SrLaIr2Ga2 in P-3m1, (11-20) surface, 8.6 Å film
functional: r2SCAN meta-GGA
work function Φ: 3.00 eV

SnV₂ in I4/mmm, (101) surface, d_slab = 6.1 Å
functional: DFT (PBEsol)
density of states N(E) averaged over approximately EF ± 0.2 eV: 1.113 states/eV per atom

BaPPd in P6₃/mmc, (11-20) surface, d_slab = 6.2 Å
functional: r2SCAN meta-GGA
work function Φ: 2.86 eV

CdPbSn₂Te₄ in C2/m
functional: HISS
computed E_gap: 0.37 eV

GaIr₄Y₄ in C2/m
functional: r2SCAN meta-GGA
density of states N(E) averaged over approximately EF ± 0.4 eV: 0.539 states/eV per atom

AsRhSc in Pnma, (001) surface, d_slab = 11.2 Å
functional: r2SCAN meta-GGA
density of states N(E) averaged over approximately EF ± 0.2 eV: 0.706 states/eV per atom

HfSeTi₂, film with its surfaces parallel to the (110) planes, ~10 Å thick, indexed on the ordered crystal's axes, outermost Ti replaced by Mo
functional: HSE06 hybrid DFT
work function Φ: 3.45 eV

barium hexaboride in Pm-3m, (311) surface, d_slab = 6.4 Å
functional: r2SCAN+rVV10+SOC
remark: doubtful: it includes the strain energy of another functional's geometry
specific surface energy: 2.53 J/m2

GeSiSn₂ in I-42d, (110) surface, H-terminated 8.6 Å slab
functional: MS1
CBM depth below vacuum: 3.44 eV

Y3Zn9Al2 in C2/m, neutral Y vacancy (17-fold site), 28-atom cell, from the pure elements
functional: DFT (PBEsol)
ΔEf: 3.47 eV

NaSr3PbB3N6 in R-3m
functional: r2SCAN meta-GGA
E_f: -0.99 eV/atom

CoFePt in I4mm
functional: HSE06 hybrid DFT
density of states N(E) averaged over approximately EF ± 0.2 eV: 0.349 states/eV per atom
spin polarization around the Fermi energy: -39.91 %
maximum atom-resolved spin moment: 3.368 μB

6R-TaS2 in R3m, Nb substituting for Ta (site 2 of 2), 12.5% Nb
functional: optB88-vdW
remark: doubtful: the cells may differ in a second way, such as a distortion that only some of them made, so their differences needn't come from the stated change
density of states N(E) averaged over approximately EF ± 0.4 eV: 0.517 states/eV per atom

Au8Ag3Ga2 in Cmmm, (110) surface, 7.0 Å film
functional: DFT (PBEsol)
specific surface energy: 0.87 J/m2

AlGa₅P₅Sb in Pmm2, neutral antisite Ga on the P sublattice (site 2 of 5), 24-atom cell, chemical potentials of the pure elements
functional: r2SCAN+D4
ΔEf: 2.70 eV

Sn2NiF6 in P-3, (10-10) surface, 10.1 Å film
functional: r2SCAN+rVV10
magnetic moment per atom: 0.22 μB/atom

CuGe₂Mg₃Sc₃ in P31m, substitutional Sb on the Ge site, site fraction 1/6
functional: r2SCAN meta-GGA
substitutional energy: 0.12 eV

BiIO₃Te in P2₁/c, neutral O vacancy defect (site 1 of 3), 24-site supercell
functional: DD-r2SCANH
computed maximum gap around the Fermi energy: 3.130 eV
computed HOMO-LUMO energy gap ΔEHL: 3.130 eV

silver aluminium sulfide in P3m1, substitutional Bi on the Ag site, site fraction 1/9
functional: r2SCAN meta-GGA
computed maximum gap around the Fermi energy: 0.670 eV
computed HOMO-LUMO energy gap ΔEHL: 0.351 eV
experiment: undoped AgAlS2 (I-42d): band gap = 3.19 eV (single crystal, 300 K, thermoreflectance)

BiCsRbTl in Imm2, (010) surface, d_slab = 15.7 Å
functional: DFT-LDA
remark: doubtful: the gap is so narrow that the bands may be crossed or inverted
computed E_gap: 0.07 eV

CuLuO₂ in R-3m, substitutional Zr on the Lu site, site fraction 1/7
functional: DFT (PBEsol)
computed maximum gap around the Fermi energy: 2.378 eV
computed HOMO-LUMO energy gap ΔEHL: 0.000 eV

Ge₄HfTi in C2/m, (110) surface, d_slab = 8.9 Å
functional: HSEsol
remark: doubtful: it includes the strain energy of another functional's geometry
specific surface energy: 1.36 J/m2

AlGa₅N₄P₂ in R3, substitutional Fe on the Ga site (next to 4 N), site fraction 1/10
functional: HSE06 hybrid DFT
a-axis lattice constant: 5.881 Å
c: 16.74 Å
mean dopant-site bond length (CN = 4): 2.100 Å
volume change per atom: 0.333 %

potassium manganese chloride in P2₁/m, neutral F interstitial defect, 30-site supercell
functional: HSE06 hybrid DFT
remark: not the ground state
computed maximum gap around the Fermi energy: 2.426 eV
computed HOMO-LUMO energy gap ΔEHL: 1.020 eV
net μ_spin per cell: 29 μB
maximum atom-resolved spin moment: 4.509 μB